First-principles data

Within PET-OMAD-S (machine-learned potential), Zr3ReAl3Si2 (zirconium rhenium aluminum silicide) in #189 (+2% uniaxial strain along [0001]) is found to have a V/N of 17 Å³/atom.

Experiment gives CO2 (solid, Pa-3) a Young's modulus of 13.12 GPa (80 K). carbon dioxide in #136 was studied in rev-vdW-DF2, where its G_Hill equals 3.76 GPa, its E_VRH equals 9.82 GPa, its elastic constant C11 equals 9.00 GPa, its elastic constant C12 equals 7.57 GPa and its elastic constant C13 equals 7.75 GPa.

Within HSE, PtAlIn intermetallic in #129 (+2.25% uniaxial strain along [100]) is found to have a V/N of 20 Å³/atom.

Ti6NiBi2 in P-62m was studied in GGA-PBEsol, where its lowest zone-centre optic mode frequency (negative when imaginary) equals 80.13 cm^-1.

ordered LaPdAl0.5In0.5Ga2 in #25 was studied in MACE-MPA-0 (machine-learned potential), where its G_Hill equals 31.11 GPa, its E_VRH equals 81.63 GPa, its VRH Poisson's ratio equals 0.312, its aggregate compressional wave velocity VP equals 3.993 km s⁻¹, its transverse acoustic velocity vT in polycrystalline form equals 2.087 km s⁻¹ and its elastic-constant Debye temperature TD equals 251.2 K.

Hg1 Mg2 Se1 Te2 in #21 was studied in HSE, where its electron band mass equals 0.11 m_0.

Al4BAs5 in I-4m2 was studied in mTASK, where its electron band mass equals 0.28 m_0.

N1 O3 Zr6 in #148 was studied in r²SCAN, where its mass per unit volume equals 7.019 g/cm³, its average nearest-neighbor distance equals 2.250 angstrom, its unit cell dimension a equals 5.632 angstrom and its lattice parameter c equals 31.49 angstrom.

As measured, GeO2 (P3121) has a C44 of 38.6 GPa (single crystal, Brillouin scattering), a longitudinal speed of sound of 4.1 km/s (α-quartz, polycrystal) and a transverse speed of sound of 2.55 km/s (α-quartz, polycrystal). As measured, GeO2 (amorphous) has a Poisson's ratio of 0.214 (glass). As measured, GeO2 (tetragonal, P42/mnm) has a Debye temperature of 870 K. Within PET-MAD-S 1.6 (machine-learned potential), α-quartz germanium dioxide is found to have an elastic constant C44 of 34.81 GPa, a VRH Poisson's ratio of 0.225, an aggregate compressional wave velocity VP of 4.176 km s⁻¹, a transverse acoustic velocity vT in polycrystalline form of 2.488 km s⁻¹ and an elastic-constant Debye temperature TD of 342.9 K.

Within rVV10, Cs2PdHg2Cl8 (cesium palladium mercury chloride) in #12 (remark: without LO-TO splitting) is found to have a top zone-centre optical mode of 312 cm^-1.

Within r²SCAN, TiMo6Cr intermetallic in #65 is found to have an incompressibility of 251 GPa.

LaZn2GeSb in P4/nmm was studied in r²SCAN, where its enthalpy of formation equals -0.5 eV per atom.

Within r²SCAN, AgIn6Bi intermetallic in #123 is found to have a DOS near EF (about ±0.2 eV) of 0.406 states/eV per atom.

Cu3Sn4 intermetallic in #164 was studied in GGA-PBEsol, where its enthalpy of formation equals 0.0 eV per atom.

Within GGA-PBEsol, RbAuF6 in R-3 (+1% biaxial strain in the (0001) plane) is found to have a theoretical minimum direct band gap of 2.265 eV.

C3H3BrN2S3 in P21/m was studied in PBEsol0, where its theoretical band gap Eg equals 3.0 eV.

Within GGA-PBEsol, Co5NiGe4 (cobalt nickel germanide) in #6 is found to have a V/N of 12 Å³/atom.

Within LDA, P2 Te3 in #12 is found to have an incompressibility of 46 GPa.

Within rev-vdW-DF2+SOC, U2Ir2In intermetallic in #127 is found to have a net magnetization of 0.2 μB/atom.

Within PET-MAD-S 1.6 (machine-learned potential), Sc2Au2Cd3 intermetallic in #166 (-2.4% biaxial strain in the (0001) plane) is found to have a total energy per atom referenced to zero strain of 12.96 meV/atom and a direction-averaged in-plane stress σip (positive for tension) of -4.282 GPa.

FeNi2Ga intermetallic in #123 was studied in GGA-PBEsol, where its V/N equals 11 Å³/atom.

TiWO5 in Amm2 (-3% biaxial strain in the (010) plane) was studied in LAK, where its DOS near EF (about ±0.2 eV) equals 0.066 states/eV per atom.

Within HSE, MgV5O12 in C2 (-2% uniaxial strain along [100]) is found to have a unit cell dimension a of 9.797 angstrom, a b lattice parameter of 9.109 angstrom, a lattice parameter c of 5.784 angstrom, a mass per unit volume of 3.228 g/cm³, an average nearest-neighbor distance of 1.712 angstrom and a shortest Mg–neighbor distance in the first coordination shell of 2.042 angstrom.

Within r²SCAN, ordered Mg1.5Cd0.5Hf2Co3 in #6 is found to have a mean first-shell distance at the Co site of 2.749 angstrom.